First-principles data

Within optB88-vdW, Nb2Sn (Cmmm) is found to have an elastic-constant Debye temperature TD of 292.7 K. Within OFR2, C3GeSnTa3 (Amm2, no. 38) is found to have a density of states N(E) averaged over approximately EF ± 0.2 eV of 0.376 states/eV per atom. Within rSCAN, SeSn4Te3 (P4/mmm, no. 123) is found to have a ΔEf of -0.28 eV/atom. Within r2SCAN-L, Cu2NiSn (P4/mmm, no. 123) is found to have a volume per atom of 13.7 Å3/atom. Experiment gives Cu2NiSn (Fm-3m) a volume of 13.26 Å³/atom (diffraction).